Computed values

Compound; Symmetry; System; Method; Remark; Result; observed
AgScTe2; P-42_1m; neutral tellurium vacancy (VTe), 32-atom cell, from the pure elements; r2SCAN-L; doubtful: it includes the strain energy of another functional's geometry; formation energy 2.3 eV; -
TiYNO2; I2_12_12_1; neutral oxygen self-interstitial (O_i), 40-atom cell, from the pure elements; r2SCAN+rVV10; -; formation energy 1.1 eV; -
CoFe2Mn2 (10-11) surface; R-3m; 8.4 Å film; r²SCAN; doubtful: the cell isn't fully relaxed; net magnetic moment μ 2.1 Bohr magnetons per atom; -
Ti4BaO6; P4/mmm; neutral titanium vacancy (VTi) (5-fold site), 33-atom cell; PBEsol; -; DOS within ~0.4 eV of E_F 0.374 states/eV per atom; -
MgAuP; P3m1; (11-20) surface, 10.3 Å film; HISS+SOC; -; theoretical smallest direct gap 0.555 eV; -
Mg2BaN2O8; P-3; -; MACE-MPA-0+D3(BJ) (machine-learned potential); -; "G_Hill 23.08 GPa; Hill-averaged Young's modulus 60.78 GPa; elastic modulus C11 115.4 GPa; elastic modulus C12 49.91 GPa; elastic modulus C13 26.44 GPa; elastic modulus C33 77.97 GPa"; -
Tl2CO3; C2/m; neutral oxygen self-interstitial (O_i), 36-atom cell; HSE06; -; "theoretical maximum gap around the Fermi energy 2.992 eV; theoretical electronic gap between occupied and empty levels 2.992 eV"; -
Al2Fe3 (1 0 0) surface; Fdd2; 4.3 Å film; PBEsol+DMFT; doubtful: the cell's symmetry or starting geometry may have kept it from a lower structure; "max. long-lived d moment (PM state) 1.611 μ_B; instantaneous d-shell moment (maximum over sites) 2.286 μ_B; mass enhancement factor 3.762"; -
SnSr2O4; P4_2/ncm; sodium atom occupying a strontium lattice site (NaSr), 1 in 8; DD-RSH-CAM; -; "theoretical maximum gap around the Fermi energy 3.603 eV; theoretical electronic gap between occupied and empty levels 1.514 eV; net spin magnetisation per cell 1 μ_B; maximum local spin moment 0.507 μ_B"; undoped SnSr2O4 (Cmce): optical gap 4.6 eV (roughly, at an unstated temperature, by optical absorption)
Heusler GaMnCo2; -; copper atom occupying a manganese lattice site (CuMn), 1 in 8; r²SCAN; -; "cell parameter a 5.698 Å; average distance from the dopant site to its 8 nearest neighbors 2.417 Å; ΔV/V (per-atom volumes) 0.998 %"; -
Zr2S3Te; C2/m; -; r2SCAN+D3(BJ); -; "cell parameter a 14.13 Å; unit-cell parameter b 3.748 Å; lattice constant c 12.96 Å"; -
Al3Y2Si2; C2/m; -; r²SCAN; -; volume 19 Å^3/atom; volume 19.11 Å³/atom (293 K, diffraction)
In3As2Sb (0 1 0) surface; Cmc2_1; 11.4 Å film; LDA; -; VBM depth below vacuum 5.0 eV; -
InZnF5; C2/c; selenium atom occupying a fluorine lattice site (SeF) (site 1 of 3), 1 in 20; r2SCAN+D3(BJ)-ATM; -; "theoretical maximum gap around the Fermi energy 1.344 eV; theoretical electronic gap between occupied and empty levels 1.344 eV"; -
Pd3Au4Mn2; C2/m; -; r2SCAN+rVV10; not the ground state; volume 16 Å^3/atom; -
Cr2Te2BrI; Pmm2; free-standing 2D crystal, 2 layers; r2SCAN+D3(BJ); -; cleavage energy E_cl 0.3 J m-2; -
KAsF6 (0 1 0) surface; C2/m; 3.8 Å film; r2SCAN+D4; -; γ_surf 0.1 J m-2; -
Zr4NO; I4_1md; -; WC; -; DOS within ~0.4 eV of E_F 0.490 states/eV per atom; -
Zn5HgTe6; P31m; -; MACE-MPA-0+D3(BJ) (machine-learned potential); -; "polycrystalline shear wave velocity 1.751 km s⁻¹; elastic-constant Debye temperature T_D 189.0 K"; -
Fe2Ca2O4BrCl; Cm; -; CHGNet 0.3.0 (machine-learned potential); -; volume 17 Å^3/atom; -
Ti2Ge; P4/nmm; neutral titanium self-interstitial (Ti_i), 24-atom cell; HSE06; -; DOS within ~0.4 eV of E_F 0.642 states/eV per atom; -
SrSnO3; Imma; Ba substituting for Sr, 25% Ba; SG4; -; "strong-absorption onset (α = 10 μm⁻¹) 3.180 eV; spectral reflectance at 589 nm 16.21 %; RI at 589 nm 2.346; k (589 nm) 0.054; RI at 193 nm 2.472; k (193 nm) 0.813"; -
HgLi4Hf; C2/m; -; r²SCAN; -; "DOS within ~0.4 eV of E_F 0.557 states/eV per atom; G_Hill 10.59 GPa; Hill-averaged Young's modulus 28.51 GPa; ω_max(Γ) of the simulation cell 390.4 1/cm; ν_VRH 0.346; longitudinal acoustic velocity (polycrystalline average) 2.733 km s⁻¹"; -
Al3IrCa3Si2 (10-10) surface; P-62m; 11.8 Å film; rMS-RPBEl; -; DOS within ~0.2 eV of E_F 0.575 states/eV per atom; -
AlAuNiZr (10-10) surface; P-3m1; 11.0 Å film; PBEsol; -; theoretical bandgap 0.0 eV; -
Ca3N2; P-3m1; (10-11) surface, 17.8 Å film; WC; -; VBM depth below vacuum 2.4 eV; -
URhIn; P-62m; (10-10) surface, 12.3 Å film; HSE06; -; net magnetic moment μ 0.8 Bohr magnetons per atom; -
PtCs3O4; I4/mmm; nitrogen atom occupying an oxygen lattice site (NO), 1 in 16; r²SCAN; -; DOS within ~0.4 eV of E_F 0.863 states/eV per atom; -
In3O4; I4_1/amd; zinc atom occupying an indium lattice site (ZnIn) (4-fold site), 1 in 12; LDA; -; DOS within ~0.4 eV of E_F 0.134 states/eV per atom; -
HgRh2Pd2La; Imm2; -; BEEF-vdW; -; volume 19 Å^3/atom; -
KNaZnSe2; -; (001) film, about 8 Å thick (on the ordered crystal's own axes), with Te for the outermost Se; HISS; -; VBM depth below vacuum 5.5 eV; -
WMoZrO8; Cc; -; MS0; -; conduction-band effective mass 2.02 mₑ; -